First-principles data

Cd₃Zn₂S₃Se₂ (11-20) (R3m) (8.1 Å film) was studied in PBEsol, where its computed bandgap energy equals 1.71 eV.
Within PBE, MnP-type WP (001) (12.5 Å film) is found to have a computed bandgap energy of 0.00 eV. In the lab, bulk WP (Pnma) shows a band gap of 0 eV (a metal, no gap).